According to HSE06@PBE, perovskite KZnF3 (Pm-3m) (+2% uniaxial strain along [001], other dimensions held) has a calculated minimum direct band gap of 7.658 eV.

According to r²SCAN, an ultrathin sheet of tungsten sulfide (WS2) (both in-plane lattice constants changed by -0.75%) has a calculated minimum direct band gap of 2.032 eV.

According to HSE06@PBE, indium gallium aluminum phosphide (InGa3Al2P6) (Pm, monoclinic) (uniaxial strain ∥ [010]: +0.5%) has a calculated minimum direct band gap of 2.254 eV.

At the HSE03 level, an ultrathin sheet of tin selenide (SnSe) (both in-plane lattice constants changed by +1%) (remark: doubtful: the k-points may have missed a band edge, or a crossing of bands) shows a calculated minimum direct band gap of 1.165 eV.

According to rSCAN, an ultrathin sheet of Hf2Ti2S4TeSe3 has a calculated minimum direct band gap of 0.192 eV.

At the PBE level, ordered Si0.5Ge0.5 (R3m, rhombohedral) ((11-20) in-plane biaxial strain of +1%) shows a calculated minimum direct band gap of 0.468 eV.

At the HSE06@PBE level, magnesium cadmium telluride (MgCd2Te3) (P3m1, trigonal) shows a calculated minimum direct band gap of 1.671 eV.

According to HSE06@PBE, MgZnSe2 (R3m) has a calculated minimum direct band gap of 2.465 eV.

According to HSE06@PBE, ordered Ga0.75Al0.25N (P-43m, cubic) (uniaxial strain ∥ [111]: -0.5%) has a calculated minimum direct band gap of 3.652 eV. As measured, Ga0.75Al0.25N (alloy, P63mc) has a band gap of 3.95 eV (film, 106 nm, 300 K, spectroscopic ellipsometry).

At the PBEsol level, Na3Ag3O2I2 (P-4m2, tetragonal) ((001) in-plane biaxial strain of +1%) shows a calculated minimum direct band gap of 1.461 eV.

According to HSE06@PBE, strontium calcium molybdenum oxide (Sr2CaMoO6) (Fm-3m, cubic) has a calculated minimum direct band gap of 4.000 eV. Measurements on Sr2CaMoO6 (P21/c) find a band gap of 2.7 eV (powder, diffuse reflectance).

At the WC level, MoAsF (R3m, rhombohedral) (uniaxial strain ∥ [1-100]: +1.5%) shows a calculated minimum direct band gap of 1.288 eV.